DFT results

When FeGe2 (I4/mcm) is measured, the band gap is 0 eV (metallic, no gap). PBEsol+DMFT gives FeGe2 [I4/mcm] a theoretical VBM–CBM gap of 0.00 eV.
MACE-MPA-0 (machine-learned potential) predicts that magnesium nickel oxide (MgNiO₂) [I4₁/amd, tetragonal] (+2% biaxial strain in the (001) plane) (remark: not the ground state) has a volume per atom of 9.9 Å³/atom.
r²SCAN gives Zr₂TaSn intermetallic [Cmcm, orthorhombic] a ΔHf of -0.28 eV per atom.
In experiments on LaS2 (Pnma), the volume is 22.93 Å³/atom (diffraction). PET-OMat-S (machine-learned potential) gives α-lanthanum disulfide [P2₁/c, monoclinic] a volume per atom of 23.3 Å³/atom.
HSE06+BSE gives TiP₂O₆F₂ [P3̄m1, trigonal] an Eb (lowest direct exciton) of 1.396 eV, an energy of the lowest optically active exciton of 3.294 eV and an index of refraction n at a wavelength of 589 nm accounting for electron-hole attraction of 1.849.
r2SCAN+D3(BJ) gives Bi₃Sr₆IBr₂ [C2/m, monoclinic] (+4.5% biaxial strain in the (001) plane) a theoretical VBM–CBM gap of 1.26 eV.
PBEsol+SOC gives EuMg₂Ag intermetallic [Cmcm, orthorhombic] a DOS near EF (about ±0.4 eV) of 1.671 states/eV per atom, a largest single-site spin moment (m_max) of 6.538 Bohr magnetons and a largest magnitude of the atomic orbital moment μL of 0.348 Bohr magnetons.
HSE06 gives tetragonal tin monophosphide a DOS near EF (about ±0.2 eV) of 0.214 states/eV per atom and an average vF of 15.59 10⁵ m/s.
PBEsol predicts that Cd₃Se₂Te [P3m1, trigonal] has a volume per atom of 30.1 Å³/atom.
PET-OMAD-S (machine-learned potential) gives CuIn2AsS2 [I-4m2] (remark: without LO-TO splitting) a highest Γ-point phonon frequency of 298 cm^-1.
OFR2 gives SiSn [P3m1] (+2.4% biaxial strain in the (10-10) plane, other dimensions held) a DOS near EF (about ±0.2 eV) of 0.173 states/eV per atom.
AM05 predicts that Zn6In2N [Fm-3m] (remark: doubtful: the k-mesh, or the interpolation on it, may be too coarse) has a DOS near EF (about ±0.2 eV) of 0.232 states/eV per atom.
PBEsol+DMFT gives cobaltite (cobalt sulfarsenide) a max. long-lived d moment (PM state) of 0.000 Bohr magnetons and a max. d-shell μ_inst of 1.327 Bohr magnetons.
PET-MAD-S 1.6 (machine-learned potential) predicts that SrAgZn intermetallic [P4/nmm, tetragonal] (remark: without LO-TO splitting) has a highest Γ-point phonon frequency of 142 cm^-1.
WC predicts that CoAg₄Sn intermetallic [C2/m, monoclinic] has a DOS near EF (about ±0.2 eV) of 0.709 states/eV per atom, a near-EF spin polarization of -52.59 % and a largest single-site spin moment (m_max) of 1.673 Bohr magnetons.
GW (G0W0 from HSE06) predicts that NBrCl [P1̄, triclinic] (+2.4% biaxial strain in the (100) plane) has a theoretical minimum direct band gap of 5.076 eV.